First-principles data

r²SCAN gives TiRuRhZn (F-43m, #216) an unscreened intraband plasma energy of 4.82 eV, a lowest plasmon excitation energy of 12.83 eV, an opaque-surface solar absorptance α_sol of 43 %, a fraction of daylight transmitted by a 10-nm-thick film of 20 % and a ⟨ε2^inter⟩ (800–2500 nm) of 27.
r2SCAN+rVV10 gives Cs2NaLuAs2 (Ibam, #72) an energy above the convex hull of 0.0 meV per atom, an energy of cohesion of 3.19 eV per atom and a volumetric mass density of 4.99 g/cm³.
r²SCAN gives Na2YF6 (P-62m, #189) a CIELAB lightness L* of 5, a CIE 1976 a* coordinate of 6, a colour coordinate b* of -8 and a CIELAB chroma C* of 10.
r2SCAN+U predicts that Sr2BiNiO6 (P2_1/c, #14) has a plasma frequency of 0.33 eV, a Fermi velocity vF (rms) of 1.60 ×10⁵ m/s, a ρ·λ of 765 ×10⁻¹⁶ Ω m², a lowest free-carrier plasma energy of 0.23 eV, a ħω_p (max) of 0.48 eV and a product of resistivity and electron mean free path along the most favourable axis of 404 ×10⁻¹⁶ Ω m².
r²SCAN gives jeppeite (K2Ti6O13) (C2/m) an energy above the convex hull of 0.0 meV per atom, an energy of cohesion of 6.38 eV per atom and a volumetric mass density of 3.57 g/cm³. In the lab, K2Ti6O13 (C2/m) shows a density of 3.3 g/cm³ (single crystal, whiskers).
r²SCAN gives Sc2ZrGa3 (Cmmm) a plasma frequency of 3.88 eV, a Fermi velocity vF (rms) of 4.21 ×10⁵ m/s, a ρ·λ of 16.1 ×10⁻¹⁶ Ω m², a lowest free-carrier plasma energy of 3.37 eV, a ħω_p (max) of 4.38 eV and a product of resistivity and electron mean free path along the most favourable axis of 12.8 ×10⁻¹⁶ Ω m².
r²SCAN gives Sr4LaAg5 (P4/mmm, #123) a λ_dip (reflectance) of 610 nm and a reflectivity at the bottom of the spectral dip of 39 %.
r²SCAN gives hafnium mononitride (HfN) (P6_3/mmc, #194) an unscreened intraband plasma energy of 2.55 eV, a minimum unscreened plasma energy over polarizations of 2.10 eV, a lowest plasmon excitation energy of 3.31 eV, an interband absorption edge of 0.35 eV, a photon-energy span of the clear window above the plasmon of 0.00 eV and a −Re(ε)/Im(ε) at a wavelength of 633 nm of 0.26. In the lab, HfN (Fm-3m) shows a plasma energy of 8.01 eV (film, 295 K, Drude-Lorentz fit to published optical spectra).
r2SCAN+rVV10 predicts that Sn5Te6 (R-3m, #166) has an optical absorption per unit volume of a small spherical particle in water between 400 and 700 nm of 9.4 μm²/μm³ and an optical absorption per unit volume of a small spherical particle in water between 700 and 1350 nm of 3.4 μm²/μm³.
r²SCAN gives U2Ni21B6 (Fm-3m) an optical absorption per unit volume of a small spherical particle in water between 400 and 700 nm of 13 μm²/μm³ and an optical absorption per unit volume of a small spherical particle in water between 700 and 1350 nm of 3.9 μm²/μm³.
r²SCAN gives HfZr2N3 (Immm, #71) an elastic modulus c44 of 128 GPa, an elastic modulus c55 of 228 GPa and an elastic modulus c66 of 130 GPa.
r²SCAN gives CeCuSn (P6_3/mmc, #194) an occupation n_5s per Sn atom of 1.4, a centre of gravity of the occupied Sn 5s states with respect to the Fermi energy of -7.57 eV, an occupation n_5p per Sn atom of 3.3 and a centre of gravity of the occupied Sn 5p states with respect to the Fermi energy of -2.07 eV.
r²SCAN gives YIrCuSi2 (I-4m2, #119) a plasma frequency of 4.59 eV, a Fermi velocity vF (rms) of 4.86 ×10⁵ m/s, a ρ·λ of 13.3 ×10⁻¹⁶ Ω m², a lowest free-carrier plasma energy of 4.05 eV, a ħω_p (max) of 5.52 eV and a product of resistivity and electron mean free path along the most favourable axis of 9.58 ×10⁻¹⁶ Ω m².
r²SCAN predicts that CuAu4 (C2/m, #12) has an occupation n_3d per Cu atom of 9.8, a centre of gravity of the occupied Cu 3d states with respect to the Fermi energy of -2.46 eV, an occupation n_5d per Au atom of 9.8 and a centre of gravity of the occupied Au 5d states with respect to the Fermi energy of -4.40 eV.
r²SCAN gives Sr7CaTi8O24 (Pm-3m) a closest Ti–O contact distance of 1.94 Å, a closest Ca–O contact distance of 2.74 Å and a closest Sr–O contact distance of 2.75 Å.
r2SCAN+U predicts that Hg2Co2O2(SO4)2·H2O (Pbcm, #57) has an occupation n_5d per Hg atom of 9.7, a mercury 5d band centre (filled states only, valence band top at zero) of -5.37 eV, an occupation n_3d per Co atom of 7.2, a cobalt 3d band centre (filled states only, valence band top at zero) of -2.27 eV, an occupation n_1s per H atom of 0.4 and a hydrogen 1s band centre (filled states only, valence band top at zero) of -7.96 eV.
r²SCAN predicts that Y4PdGe8 (Pmm2, #25) has a width of the hyperbolic region of 0.00 eV and a ⟨ε2^inter⟩ (800–2500 nm) of 30.
r²SCAN predicts that ScNbFe4 (F-43m, #216) has a formation energy from the elements of -0.1 eV per atom.
r2SCAN+U predicts that YMnTeO6 (C2/c, #15) has a shear modulus G of 70.2 GPa, a tensile modulus of 182 GPa, a Poisson's ratio of 0.30, a volumetric mass density of 5.44 g/cm³, a bulk modulus of 147 GPa and a universal anisotropy factor AU of 0.66.
r²SCAN gives FrHgF5 (Imma) an occupation n_5d per Hg atom of 9.1, a centre of gravity of the occupied Hg 5d states with respect to the Fermi energy of -6.88 eV, an occupation n_2p per F atom of 5.6 and a centre of gravity of the occupied F 2p states with respect to the Fermi energy of -2.96 eV.
r²SCAN predicts that Ba2PoO5 (C2/c) has a formation energy from the elements of -2.0 eV per atom.
r²SCAN predicts that Ce(AsO4)Cl (C2/m) has an occupation n_5d per Ce atom of 1.4, a cerium 5d band centre (filled states only, valence band top at zero) of -3.25 eV, an occupation n_4f per Ce atom of 0.9, a cerium 4f band centre (filled states only, valence band top at zero) of -1.59 eV, an occupation n_4s per As atom of 0.6 and an arsenic 4s band centre (filled states only, valence band top at zero) of -8.46 eV.
r²SCAN gives NiRh2Pd (P4/mmm, #123) a DOS at the Fermi level of 1.15 per eV per atom.
r2SCAN+rVV10 predicts that Na2PuCl5 (Cmcm, #63) has a calculated band-gap energy of 0.9 eV.
r2SCAN+rVV10 predicts that Sr2PdCuSb2 (P-6m2, #187) has a DOS at the Fermi level of 0.24 per eV per atom.
r²SCAN gives double hexagonal close-packed Ce (P63/mmc) an elastic modulus c11 of 76.6 GPa, an elastic modulus c12 of 17.8 GPa, an elastic modulus c13 of 8.5 GPa, an elastic modulus c33 of 111 GPa and an elastic modulus c44 of 20.5 GPa.
r²SCAN predicts that Ca4SnS5 (I4, #79) has a cell volume per atom of 24 Å^3/atom.
r²SCAN gives La2NSe (R-3m) a CIELAB lightness L* of 42, a CIE 1976 a* coordinate of -2, a colour coordinate b* of -21 and a CIELAB chroma C* of 21.
r2SCAN+U predicts that NaMgNpBr6 (P-31c) has a formation energy from the elements of -1.8 eV per atom.
r2SCAN+U gives Ba2MnNbO6 (Pnma, #62) an average electron effective mass of 0.96 mₑ.
r²SCAN gives Ta6FeIn (Pm-3, #200) a formation energy from the elements of 0.1 eV per atom.
r²SCAN gives Zr6NiSe2 (P-62m, #189) a shear modulus G of 67.9 GPa, a tensile modulus of 173 GPa, a Poisson's ratio of 0.27, a volumetric mass density of 7.25 g/cm³, a bulk modulus of 128 GPa and a universal anisotropy factor AU of 0.05.